First-principles data

Y2CoSiGe in C2/m
functional: PBE
mean atomic volume: 19.3 Å^3/atom

ordered In0.2Ga0.4Al0.4P in Cm
functional: PBE
mean atomic volume: 21.9 Å^3/atom

cubic LiI
functional: PBE
mean atomic volume: 27.2 Å^3/atom
measured: volume 27.00 Å³/atom (diffraction)

PdAuAl4 in R-3m, P = 7.5 GPa
functional: PBE
mean atomic volume: 17.0 Å^3/atom